{"compound": "La1 O4 Sc1 Zn1", "space_group": "#107", "method": "DFT (PBEsol)", "volume per atom [Å³/atom]": 12}
{"compound": "Cd4SeS3", "space_group": "P-43m", "method": "PET-OMat-S (machine-learned potential)", "volume per atom [Å³/atom]": 27}
{"compound": "Ir1 Pd1 Ti6", "space_group": "#187", "method": "DFT (PBEsol)", "volume per atom [Å³/atom]": 16}
{"compound": "β-InSe", "method": "DFT-LDA", "volume per atom [Å³/atom]": 28}
{"compound": "In1 N1 Pr3", "space_group": "#221", "method": "DFT (PBEsol)", "volume per atom [Å³/atom]": 23, "measured": "volume = 25.14 Å³/atom (diffraction)"}
{"compound": "Ag1 Ga6 Ir1", "space_group": "#187", "system": "at 4 gigapascals", "method": "DFT (PBEsol)", "volume per atom [Å³/atom]": 17}
{"compound": "delta-MoN", "space_group": "#186", "method": "DFT (PBE)", "volume per atom [Å³/atom]": 10, "measured": "volume = 10.01 Å³/atom (diffraction)"}
{"compound": "O4 Ta1 Y1", "space_group": "#115", "method": "DFT (PBE)", "volume per atom [Å³/atom]": 12, "measured": "O4 Ta1 Y1 (P2/c): volume = 12.22 Å³/atom (diffraction)"}
{"compound": "Si5 Sn1", "space_group": "#119", "system": "uniaxial [100] strain of -3.6%", "method": "MACE-MPA-0 (machine-learned potential)", "volume per atom [Å³/atom]": 22}
{"compound": "Pb8 S6 Se1 Te1", "space_group": "#166", "method": "DFT (PBE)", "volume per atom [Å³/atom]": 28}
{"compound": "F4 Na1 P1", "space_group": "#166", "method": "PET-MAD-S 1.6+D3(BJ) (machine-learned potential)", "volume per atom [Å³/atom]": 12}
{"compound": "O4 Ti1 V1", "space_group": "#65", "system": "-2.4% isotropic strain within the (100) plane", "method": "DFT (PBEsol)", "volume per atom [Å³/atom]": 10}
{"compound": "As2 Nb3 P2 Ta1", "space_group": "#8", "method": "DFT (PBE)", "volume per atom [Å³/atom]": 17}
{"compound": "tiemannite (HgSe)", "method": "DFT (PBEsol)", "volume per atom [Å³/atom]": 29, "measured": "volume = 28.15 Å³/atom (diffraction)"}
{"compound": "La1 Li1 Nb2 O7", "space_group": "#119", "method": "r2SCAN meta-GGA", "volume per atom [Å³/atom]": 13}
{"compound": "NiFe", "space_group": "P4/nmm", "system": "+1% biaxial strain in the (110) plane", "method": "DFT (PBE)", "volume per atom [Å³/atom]": 11, "measured": "unstrained NiFe (P4/mmm): volume = 11.49 Å³/atom (diffraction)"}
{"compound": "BiSbSe3", "space_group": "R3m", "method": "PET-OMat-S+D3(BJ) (machine-learned potential)", "volume per atom [Å³/atom]": 27}
{"compound": "Co2 Ge1 Ni2 V1", "space_group": "#156", "system": "at 5 gigapascals", "method": "DFT (PBEsol)", "volume per atom [Å³/atom]": 11}
{"compound": "Co1 Fe5 Se6", "space_group": "#164", "system": "uniaxial [112̄0] strain of +0.75%", "method": "PET-OMat-S (machine-learned potential)", "volume per atom [Å³/atom]": 16}
{"compound": "C1 Hf4 N3", "space_group": "#65", "system": "uniaxial [100] strain of -1.5%", "method": "DFT (PBEsol)", "volume per atom [Å³/atom]": 11}
{"compound": "C2 Nb1 Si1", "space_group": "#156", "system": "uniaxial [0001] strain of +1.2%", "method": "PET-MAD-S 1.6 (machine-learned potential)", "volume per atom [Å³/atom]": 12}
{"compound": "Ga4Sn3Pb", "space_group": "I-42m", "method": "MACE-MPA-0 (machine-learned potential)", "volume per atom [Å³/atom]": 25}
{"compound": "Cs1 F2 Na1", "space_group": "#166", "method": "DFT (PBE)", "volume per atom [Å³/atom]": 20}
{"compound": "Ga1 In2 N4 Sc1", "space_group": "#82", "system": "+0.8% isotropic strain within the (100) plane", "method": "CHGNet 0.3.0 (machine-learned potential)", "volume per atom [Å³/atom]": 15}
{"compound": "BaCu2S2", "space_group": "I4/mmm", "method": "AM05", "volume per atom [Å³/atom]": 18, "measured": "BaCu2S2 (Pnma): volume = 19.67 Å³/atom (diffraction)"}
{"compound": "Mo1 Si6 W2", "space_group": "#21", "method": "MACE-MPA-0 (machine-learned potential)", "volume per atom [Å³/atom]": 13}
{"compound": "Ge1 Ni3 Pt1 Si3", "space_group": "#6", "system": "+1.5% isotropic strain within the (001) plane", "method": "DFT (PBEsol)", "volume per atom [Å³/atom]": 13}
{"compound": "As2 Ga1 In2 P1", "space_group": "#44", "method": "DFT (PBEsol)", "volume per atom [Å³/atom]": 25}
{"compound": "LiInSnO4", "space_group": "Pmc21", "method": "DFT (PBE)", "volume per atom [Å³/atom]": 13}
{"compound": "GaB3N2As2", "space_group": "P3m1", "method": "PET-OMAD-S (machine-learned potential)", "volume per atom [Å³/atom]": 11}
{"compound": "Bi1 Sb1 Te3", "space_group": "#8", "method": "PBE+D3(BJ)", "volume per atom [Å³/atom]": 33}
{"compound": "Mg3 S3 Se4 Zn4", "space_group": "#44", "system": "-1.5% isotropic strain within the (001) plane", "method": "SevenNet-l3i5 (machine-learned potential)", "volume per atom [Å³/atom]": 23}